formula; symmetry; functional; volume [Å³ per atom]; experimental value
CsTlGe₂Cl₆; R3; r2SCAN+rVV10; 30.1; -
ScHfOs₂; Fm3̄m; r²SCAN; 16.7; -
SrBr₂; Pnma; r2SCAN+rVV10; 29.9; SrBr2 (P4/n): volume 32.22 Å³/atom (diffraction)
HfGeTe; P4/nmm; r2SCAN+rVV10; 22.9; volume 21.22 Å³/atom (diffraction)